La6SnBi in P4/mmm by DFT-LDA -> DOS within ~0.4 eV of EF 1.142 states/eV per atom
Ag2Cr2SbS6 in C2/m by HISS -> magnetic moment per atom 0.45 μB/atom
FrICl2 in R-3m, selenium dopant on an iodine site, 1 in 8 by AM05 -> cell spin magnetic moment 0.999 μ_B, maximum site-projected spin moment 0.433 μ_B
VLaO4 in P2_1/c, hydrogen dopant on an oxygen site (site 1 of 4), 1 in 16 by HISS -> calculated largest gap near EF 3.971 eV, calculated energy gap between occupied and unoccupied states 3.971 eV, cell spin magnetic moment 1 μ_B, maximum site-projected spin moment 0.743 μ_B [experiment: undoped VLaO4 (monoclinic monazite, P21/c): band gap = 3.4 eV (powder, 300 K, diffuse reflectance)]
(110) Ni5Ta2 surface in Ibam, 11.0 Å film by PET-OMat-S (machine-learned potential) -> surface formation energy 2.27 J/m²
(010) BiIrP surface in P2_1/c, 9.4 Å film by DFT-LDA (remark: doubtful: it includes the strain energy of another functional's geometry) -> surface formation energy 1.40 J/m²
(100) TiMgLi2O4 surface in I-4m2, 8.1 Å film by HSEsol -> ionization energy 6.88 eV
RaS2 in C2/c, arsenic dopant on a sulfur site, 1 in 16 by DFT (PBEsol) -> energy of substitution 1.83 eV
ordered Zr2Ge0.5Si0.5 in P4/mcc by PET-OMat-S (machine-learned potential) -> lowest zone-center optical phonon frequency (negative if imaginary) 124.3 cm-1
Cu4HfSc5 in P4/mmm by BEEF-vdW -> DOS within ~0.4 eV of EF 0.998 states/eV per atom
(11-20) Cu4ScP2 surface in R-3m, 5.9 Å film by DFT (r2SCAN) -> surface formation energy 1.28 J/m²
FeHf6Se2 in P31m, iodine dopant on a selenium site, 1 in 6 by DFT (r2SCAN) -> DOS within ~0.4 eV of EF 0.622 states/eV per atom
Zn2SrCs2S4 in C2/m by DFT (r2SCAN) -> volume 28.2 Å³ per atom
Gd3MgO in R-3m, copper dopant on a magnesium site, 1 in 6 by DFT (PBEsol) -> DOS within ~0.4 eV of EF 1.205 states/eV per atom, cell spin magnetic moment 0.073 μ_B, maximum site-projected spin moment 6.968 μ_B
bromellite (BeO), indium dopant on a beryllium site, 1 in 18 by DFT (PBEsol) (remark: doubtful: the run may have ended in a false, metastable or unconverged electronic or spin state) -> cell spin magnetic moment 0.500 μ_B, maximum site-projected spin moment 0.131 μ_B
(010) PtBa6As2 surface in C2/m, 4.6 Å film by hybrid DFT (HSE06) -> calculated E_gap 0.22 eV
WNb2TaS8 in R3m, neutral sulfur vacancy defect (site 6 of 8), 36-atom cell by r²SCAN+D3(BJ) -> DOS within ~0.4 eV of EF 0.471 states/eV per atom
(110) Al3NiCoRh surface in P4mm, 6.2 Å film by BEEF-vdW -> DOS within ~0.2 eV of EF 0.473 states/eV per atom, spin polarization near the Fermi level -5.94 %, maximum site-projected spin moment 0.182 μ_B
(100) AuAgCs2Cl6 surface in I4/mmm, 3.6 Å film by hybrid DFT (HSE06) -> surface formation energy 0.10 J/m²
AlPtCa in P4/nmm, hafnium dopant on a calcium site, 1 in 8 by hybrid DFT (HSE06) (remark: doubtful: it includes the strain energy of another functional's geometry) -> energy of substitution 0.72 eV
MoNb4Ta4 in I4/mmm by hybrid DFT (HSE06) (remark: doubtful: it includes the strain energy of another functional's geometry) -> formation energy -0.06 eV atom⁻¹
AgC4N3 in Cm, Co substituting for Ag, 1 in 4 by r²SCAN+D3(BJ) -> lattice parameter along the a axis 11.84 Å, unit-cell parameter b 7.594 Å, lattice parameter c 6.122 Å, average bond length at the dopant site (3 nearest neighbors) 1.952 Å, relative change in mean atomic volume -2.649 %
half-Heusler SnCoTa in F-43m, aluminum dopant on a tin site, 1 in 8 by DFT (r2SCAN) (remark: doubtful: the moment doesn't fit the electron count, so bands are partly filled on this k-mesh) -> calculated largest gap near EF 1.000 eV, calculated energy gap between occupied and unoccupied states 0.000 eV
CaLa2CrO6 in R-3, Cl substituting for O, 1 in 18 by DFT (r2SCAN) (remark: doubtful: the cells may differ in a second way, such as a distortion that only some of them made, so their differences needn't come from the stated change) -> DOS within ~0.4 eV of EF 0.173 states/eV per atom